DFT results

Compound, Symmetry, System, Theory, Remark, Result, experimental value
rock-salt NaI, -, -, r2SCAN meta-GGA, -, hole mass (harmonic mean over directions) 0.830 m_e, -
hexagonal AuBaAs, P-6m2, -, SevenNet-0 (machine-learned potential), without LO-TO splitting, top optical phonon 120 cm-1, -
InGa3Sb4, P-43m, -, DFT-LDA, -, bulk modulus 54 GPa, -
trigonal NbRu₃Al₂, P-3m1, -, DFT (PBE), -, calculated band gap 0.00 eV, -
cubic Au, Fm-3m, -, PW91, -, calculated band gap 0.00 eV, "band gap = 0 eV (a metal, no gap)"
hcp Hf, -, under +2.25% shear between [1-100] and [11-20], r2SCAN meta-GGA, -, "density of states within about 0.2 eV of the Fermi level 0.680 states/eV per atom; Drude plasma energy (mean over directions) 4.244 eV; resistivity times mean free path, ρλ (mean over directions) 14.31 10⁻¹⁶ Ω m²; energy relative to the unstrained cell 2.223 meV/atom; shear stress 1.416 GPa", -
cubic RuNiAl₂, Fm-3m, -, DFT (PBEsol), -, elastic constant C44 123.8 GPa; Poisson's ratio (Hill average) 0.296; longitudinal speed of sound in a polycrystal 6.696 km/s; transverse speed of sound in a polycrystal 3.605 km/s; elastic Debye temperature 516.9 K, -
tetragonal TaHfC₂, P4/mmm, fixed TaNbC₂ cell, PET-OMAD-S (machine-learned potential), -, elastic constant C44 136.5 GPa; Poisson's ratio (Hill average) 0.261; longitudinal speed of sound in a polycrystal 6.350 km/s; transverse speed of sound in a polycrystal 3.611 km/s; elastic Debye temperature 537.7 K, -